Simulation summary

According to rev-vdW-DF2, a 2D sheet of TlI (thallium iodide) (space group Cmcm) (1 layer) has a mean distance to the nearest neighbour of 3.309 Å, a height between the outermost atoms of 3.476 Å and a lattice constant a of 4.928 Å.
At the LDA level, Cu₅Al (space group P2/m) shows a density of states within about 0.4 eV of the Fermi level of 0.312 states/eV per atom.
According to PBEsol, the (111) antifluorite magnesium germanide surface (14.7 Å film) has an ionization potential of 3.29 eV.
According to PBEsol, the (001) rock-salt zirconium nitride surface (space group Fm3̄m) (4.6 Å film) has a surface energy of 1.65 J/m².
At the PBE level, Bi₂O₂Se (bismuth oxyselenide) (space group I4/mmm) shows a shear modulus (Hill average) of 23.67 GPa, a Young's modulus (Hill average) of 64.39 GPa, an elastic constant C11 of 148.2 GPa, an elastic constant C12 of 67.72 GPa, an elastic constant C13 of 39.56 GPa and an elastic constant C33 of 113.8 GPa. As measured, Bi2O2Se (I4/mmm) has a Young's modulus of 59.9 GPa.
According to LDA, the Ge(Al) defect (next to 6 Al and 6 Ta) in Ta₃Al₅ (space group P4/mmm) (1 in 20) (remark: doubtful: it includes the strain energy of another functional's geometry) has a substitution energy of 0.61 eV.
At the r²SCAN level, the (001) surface plane of ZnS (zinc sulfide) (space group P4₂/mnm) (3.8 Å film) shows an electron affinity of 2.98 eV. As measured, ZnS (cubic, F-43m) has an electron affinity of 3.9 eV (298 K).
According to PBE, CoTe (space group P63/mmc) has a volume of 17.8 Å³ per atom.
According to revTPSS, the Sb(Si) defect (next to 4 Si) in Si₃C (space group P4̄m2) (16.7% Sb) has a density of states within about 0.4 eV of the Fermi level of 0.233 states/eV per atom.
At the PBE level, the (110) HfTiSi₄ surface (space group F222) (4.2 Å film) shows a work function of 3.36 eV.
According to PBE, the (10-10) surface of NiMoP2 (space group P63/mmc) (11.6 Å film) has a surface energy of 1.61 J/m².
According to HSE06+D3(BJ), a sheet of InSe (space group R3m) (2 layers) has a calculated band gap of 1.81 eV. When InSe (gamma, layered, R3m) is measured, the optical gap is 1.48 eV (few layers, 5 layers, 300 K, photoluminescence).
At the PET-OMat-S (machine-learned potential) level, the (112̄0) CoAuSi₄ surface (space group R3̄m) (3.9 Å film) shows a surface energy of 1.01 J/m².
At the LDA level, the (112̄0) Al₂CS surface (space group R3m) (3.4 Å film) shows an electron affinity of 3.29 eV.
According to rSCAN, beta-brass (CuZn) (space group Pm3̄m) has a volume of 12.5 Å³ per atom. Measurements on it find a volume of 12.77 Å³/atom (diffraction).
According to PBE, the (111) surface of L12 TaCo3 (space group Pm-3m) (8.3 Å film) has a density of states within about 0.2 eV of the Fermi level of 1.551 states/eV per atom.